Calculated properties

In the lab, unstrained CoSi2 (Fm-3m) shows a volume of 12.87 Å³/atom (diffraction).
Q: What does LDA give for CaF2-type CoSi2 (biaxial ε∥ = +1.6%, (001) plane)?
A: The cell volume per atom is 12.5 Å³/atom.

Task: estimate the GGA-PBEsol result for a 2D sheet of BiSbSe3.
Answer: enthalpy of formation -0.30 eV atom⁻¹

Task: estimate the GGA-PBEsol result for PbTh (Pm-3m, no. 221) (remark: doubtful).
Answer: average vF 3.263 10⁵ m/s

Task: estimate the r²SCAN result for Mn2Rb4Cs2O5 (C2/m, no. 12).
Answer: maximum spin magnetic moment on a single atom 4.250 μB

Experiment gives unstrained AlN (2H, P63mc) a = 3.114, c = 4.986 Å. Experiment gives unstrained AlN (wurtzite, P63mc) a density of 3.26 g/cm³ (300 K).
Task: estimate the GGA-PBE result for AlN (biaxial ε∥ = -3%, (11-20) plane).
Answer: lattice parameter a 3.076 Å, unit-cell parameter c 4.866 Å, ρ 3.330 g/cm³, avg. NN distance rNN 1.873 Å, d_min(Al–first shell) 1.873 Å and longest center-to-vertex distance in the Al coordination polyhedron 1.886 Å

Task: estimate the MACE-MPA-0 (machine-learned potential) result for NbHf3O8 (Pm-3m, no. 221).
Answer: enthalpy of formation -3.36 eV atom⁻¹

Measurements on RuSrO3 (perovskite, Pnma) find an ordered moment of 1.4 μB (for Ru, neutron diffraction).
Task: estimate the HSE result for cubic perovskite RuSrO3.
Answer: maximum spin magnetic moment on a single atom 1.112 μB

Q: What does SevenNet-l3i5 (machine-learned potential) give for Pt3PdGe2Si2 (Pm, no. 6)?
A: The cell volume per atom is 16.2 Å³/atom.

Q: What does GGA-PBE give for ZrTa2N3 (C2/m) (+1.5% uniaxial strain along [001])?
A: The longest center-to-vertex distance in the Ta coordination polyhedron is 2.249 Å and the mean ε_trans is -0.484 %.

Task: estimate the revPBE result for AlIn3P2As2 (Cm, no. 8).
Answer: calculated bandgap 0.45 eV

Q: What does PET-OMat-S (machine-learned potential) give for In2GaBP4 (Pm, no. 6)?
A: The cell volume per atom is 21.0 Å³/atom.

Task: estimate the LAK result for Hf6C5 (C2/m) (remark: doubtful: it includes the strain energy of another functional's geometry).
Answer: enthalpy of formation -1.03 eV atom⁻¹

Task: estimate the SevenNet-0 (machine-learned potential) result for Ir3TiO8 (P2/m, no. 10).
Answer: G_VRH 67.68 GPa and E_VRH 185.7 GPa

Task: estimate the SevenNet-l3i5 (machine-learned potential) result for PbAgAs (P4_2/mmc, no. 131) (at 1.5 GPa).
Answer: lowest optical-branch frequency at the BZ center (negative for an imaginary mode) -49.32 1/cm

Task: estimate the LDA result for TiLi4O4 (Cmcm, no. 63) ([001] axis strained uniaxially by -1%) (remark: doubtful: the k-points may have missed a band edge, or a crossing of bands).
Answer: electron effective mass 4.73 mₑ

Q: What does Stillinger-Weber (force field) give for HgCdS2 (R3m, no. 160)?
A: The cell volume per atom is 25.0 Å³/atom.

Q: What does GGA-PBE give for PbB2GeO6 (R-3, no. 148) (biaxial ε∥ = -1%, (0001) plane)?
A: The strain component in the direction normal to (0001) is 1.257 %.

Q: What does AM05 give for Ni2AlGe (Fm-3m) (on the lattice of Ni2MnGe)?
A: The total magnetic moment per atom is 0.00 μB per atom.

Experimentally, ScAgO2 (R-3m) has an optical gap of 3.8 eV (powder, diffuse reflectance).
Task: estimate the HSEsol result for ScAgO2 (P6_3/mmc, no. 194).
Answer: calculated bandgap 3.64 eV

Q: What does GFN1-xTB (tight binding) give for Ga4As3Sb (Amm2, no. 38)?
A: The cell volume per atom is 25.3 Å³/atom.

As measured, Cu2O (Pn-3m) has a band gap of 2.17 eV (300 K, direct).
Q: What does GW (G₀W₀@PBE) give for Cu2O (Pn-3m)?
A: The calculated bandgap is 1.29 eV.

Q: What does PET-OMat-S+D3(BJ) (machine-learned potential) give for ZrSSe (P3m1, no. 156)?
A: The compression modulus is 40 GPa.

Task: estimate the r2SCAN+D3(BJ) result for W2Mo2S3Te5 (Pm).
Answer: lattice parameter a 5.835 Å, length of lattice vector b 3.389 Å, unit-cell parameter c 13.97 Å, ρ 7.780 g/cm³, avg. NN distance rNN 2.533 Å and β (conventional cell) 92.06 deg

Q: What does LDA give for AgSbCl4 (P3m1, no. 156)?
A: The enthalpy of formation is -0.69 eV atom⁻¹.